At the hybrid DFT (HSE06) level, In2Ga3Al3Sb8 (P3m1) shows a calculated min. direct gap of 0.635 eV and an orientationally averaged effective hole mass (harmonic average) of 0.142 mₑ.
According to rev-vdW-DF2, CdPb₂O₂Cl₂ (#12) has a calculated min. direct gap of 2.497 eV.
According to HSE06+D3, ordered HfSe₁.₂₅S₀.₇₅ (#6) (Pm order with 33% unlike pairs) has a calculated min. direct gap of 1.226 eV and an energy difference ΔE with respect to the Pm arrangement having 54% dissimilar-atom pairs of -0.898 meV atom⁻¹.
According to DSH, 9R-barium metasilicate has a calculated min. direct gap of 7.216 eV.
According to AM05, SrPdS (#109) (remark: doubtful: the gap is so narrow that the bands may be crossed or inverted) has a calculated min. direct gap of 0.233 eV.
At the optB88-vdW level, C5H14ClN3 (P21/c) (at 2 GPa) shows a calculated min. direct gap of 4.177 eV.
According to DFT (r2SCAN), LiNbO3-type zinc tin trioxide (#161) (+1.2% uniaxial strain along [1-100]) has a calculated min. direct gap of 1.920 eV. Measurements on unstrained ZnSnO3 (R3c) find a band gap of 3.4 eV.
At the HSE06+D3 level, C₁₈H₄F₄N₄S₄ (#2) (at 2 GPa) shows a calculated min. direct gap of 2.196 eV and an orientationally averaged effective hole mass (harmonic average) of 1.490 mₑ.
According to hybrid DFT (HSE06), CdZrN₂ (#141) (+0.5% uniaxial strain along [001]) has a calculated min. direct gap of 2.681 eV, a strain-induced change in total energy of 0.092 meV atom⁻¹ and a tension-positive uniaxial stress of 0.596 GPa.
At the DFT (PBEsol) level, AuAlSe2 (I-42d) (remark: doubtful: the gap is so narrow that the bands may be crossed or inverted) shows a calculated min. direct gap of 0.037 eV.
According to hybrid DFT (HSE06), CdHg₂S₂Se (#160) (-0.75% biaxial strain in the (0001) plane) has a calculated min. direct gap of 0.637 eV, a strain-induced change in total energy of 1.012 meV atom⁻¹ and an average in-plane stress (tensile positive) of -0.730 GPa.
At the r2SCAN+D3(BJ) level, tetragonal CHN (at 1 GPa) shows a calculated min. direct gap of 6.783 eV.
According to MVS, tricesium hexafluoroscandate (#225) has a calculated min. direct gap of 7.726 eV.
According to r2SCAN+rVV10, ScGaAlN₃ (#156) (+1.8% shear strain between [0001] and [11-20]) has a calculated min. direct gap of 2.370 eV.
At the DD-r2SCANH level, BaAl₂PbO₆ (#148) shows a calculated min. direct gap of 5.869 eV.
At the HISS level, Lu₂NBi (#129) (at 4 GPa) (remark: doubtful: the k-points may have missed a band edge, or a crossing of bands) shows a calculated min. direct gap of 0.240 eV.
According to DD-RSH-CAM, ordered Ba₀.₂₅Ca₀.₇₅O (#65) has a calculated min. direct gap of 5.792 eV.
At the hybrid DFT (HSE06) level, BaLaCuS₂Se (#63) shows a calculated min. direct gap of 2.348 eV.
At the DFT (PBEsol) level, Sc₂NbSbO₈ (#65) (on the lattice of Sc2BiSbO8) shows a calculated min. direct gap of 1.209 eV.
According to r2SCAN+rVV10, β-tin(II) selenide (+2% uniaxial strain along [001], other dimensions held) has a calculated min. direct gap of 0.651 eV. Experimentally, unstrained SnSe (orthorhombic (GeS-type, Pnma)) has a smallest direct gap of 1.07 eV (single crystal, 20 K, photoreflectance).
According to HSE06+D3, PN₂F₅ (#71) has a calculated min. direct gap of 9.294 eV.
At the DD-r2SCANH level, Ge₂ZnO₂Cl₂ (#12) shows a calculated min. direct gap of 4.242 eV.
According to PBEsol0, carbon dioxide (#136) (at 1.5 GPa) has a calculated min. direct gap of 9.657 eV.
According to HSE06+D3(BJ), C₁₀H₈ClN₃ (#2) has a calculated min. direct gap of 3.826 eV and an orientationally averaged effective hole mass (harmonic average) of 4.119 mₑ.
At the hybrid DFT (HSE06) level, SrMgCr₂O₈ (#119) shows a calculated min. direct gap of 3.853 eV.
At the hybrid DFT (HSE06) level, lithium trisilicate (#57) shows a calculated min. direct gap of 7.245 eV.
At the DFT (PBEsol) level, bismuth triselenide (#159) (+2% biaxial strain in the (10-10) plane) shows a calculated min. direct gap of 0.346 eV. In the lab, unstrained Bi2Se3 (tetradymite type, R-3m) shows a band gap of 0.28 eV.
At the hybrid DFT (HSE06) level, Zn₃CdSn₂O₆ (#99) shows a calculated min. direct gap of 2.109 eV.
At the HSE03 level, Ag₃CuSe₂ (#155) (-1.5% biaxial strain in the (11-20) plane) shows a calculated min. direct gap of 0.623 eV, a strain-induced change in total energy of 2.647 meV atom⁻¹ and an average in-plane stress (tensile positive) of -1.322 GPa.
According to HSE06+D3, Hf3PtS8 (P-3m1) has a calculated min. direct gap of 2.266 eV.
At the HSE03 level, MgCdSe2 (P-6m2) shows a calculated min. direct gap of 1.403 eV.
According to AK13, SeOI₂ (#59) has a calculated min. direct gap of 1.644 eV.